First-principles data

crystal & symmetry & system & theory & remark & result & expt. \\
\hline
Mo$_3$WS$_8$ (molybdenum tungsten sulfide) & - & nanosheet & GGA-PBE & - & EA 4.10 eV & - \\
orthorhombic Fe$_2$W$_2$Ni intermetallic & No. 65 & - & GGA-PBEsol & - & calculated density 14.53 g/cm^3; average nearest-neighbor distance ⟨d$_{NN}$⟩ 2.528 Å; unit-cell parameter a 3.634 Å; b 19.20 Å; unit-cell parameter c 3.526 Å; average distance from Fe to its 8 nearest neighbors 2.558 Å & - \\
HfVO4 & P21 & - & GGA-PBEsol & - & largest local magnetic moment (spin contribution) 0.784 μB & - \\
AgCuCl2 & P3m1 & (11-20) surface, 7.9 Å film & GGA-PBE & - & average nearest-neighbor distance ⟨d$_{NN}$⟩ 2.334 Å; z$_{max}$ − z$_{min}$ of the slab's atomic positions 6.188 Å; smallest interatomic separation 2.223 Å & - \\
ferroelectric NaNO$_2$(010) & - & 8.2 Å thick layer & GGA-PBE & - & average nearest-neighbor distance ⟨d$_{NN}$⟩ 1.561 Å; z$_{max}$ − z$_{min}$ of the slab's atomic positions 7.538 Å; smallest interatomic separation 1.251 Å & - \\
trigonal Sc$_2$YN$_3$ (scandium yttrium nitride) & No. 164 & (10$\bar{1}$0) surface plane, 5.6 Å thick layer & GGA-PBE & - & electronic DOS in a window of about ±0.2 eV centered on the Fermi energy 0.477 states/eV per atom & - \\
rhombohedral Ti$_2$CN & No. 166 & neutral Vac$_{\mathrm{Ti}}$ center, supercell of 28 atoms & GGA-PBEsol & - & electronic DOS in a window of about ±0.4 eV centered on the Fermi energy 0.222 states/eV per atom & - \\
ST12 C & - & - & PET-MAD-S 1.6 (machine-learned potential) & - & average volume per atom 5.6 Å3/atom & C (Fd-3m): volume 5.67 Å³/atom (323 K, diffraction) \\
cubic CsRbSnI$_6$ (cesium rubidium tin iodide) & No. 216 & neutral Cs$_{\mathrm{Rb}}$ center, vs. pure elements, 36 atoms/cell & MACE-MPA-0+D3(BJ) (machine-learned potential) & - & defect formation enthalpy ΔH$_f$ -0.26 eV & - \\
paraelectric LiTaO$_3$ & - & - & GGA-PBE & - & formation energy per atom -2.72 eV/atom & LiTaO3 (rhombohedral, R3c): formation enthalpy -1416 kJ/mol (powder, 298 K, oxide melt solution calorimetry with thermochemical cycle) \\
CaF2-type CoSi$_2$ & - & Sb$_{\mathrm{Si}}$ center, sublattice concentration 1/16 & GGA-PBEsol & - & unit-cell parameter a 5.369 Å; mean dopant–neighbour distance over the 4 closest atoms 2.400 Å; atomic volume change ΔΩ/Ω$_0$ 3.255 % & - \\
2H-WSe$_2$ & - & neutral Vac$_{\mathrm{W}}$ center, supercell of 24 atoms & GGA-PBE & doubtful: the moment doesn't fit the electron count, so bands are partly filled on this k-mesh & net spin magnetic moment per cell 0.748 μB; largest local magnetic moment (spin contribution) 0.148 μB & - \\
trigonal Ti$_2$SSe$_3$ & No. 156 & Te$_{\mathrm{Se}}$ center (site 2 of 3), sublattice concentration 1/12 & DFT-LDA & - & electronic DOS in a window of about ±0.4 eV centered on the Fermi energy 0.330 states/eV per atom & - \\
trigonal GaAl$_5$N$_6$ (gallium aluminum nitride) & No. 157 & C$_{\mathrm{N}}$ center (site 1 of 3), sublattice concentration 1/18 & PET-OMat-S+D3(BJ) (machine-learned potential) & - & energy of substitution 4.42 eV & - \\
tetragonal CsTlClBr(110) & No. 99 & 3.4 Å thick layer & GGA-PBEsol & - & VBM depth below vacuum 5.26 eV & - \\
monoclinic Mg$_2$CdZnTe$_4$ (magnesium cadmium zinc telluride) & No. 8 & - & PBE0 & - & calculated largest gap near E$_F$ 2.917 eV; calculated energy gap between occupied and unoccupied states 2.917 eV & - \\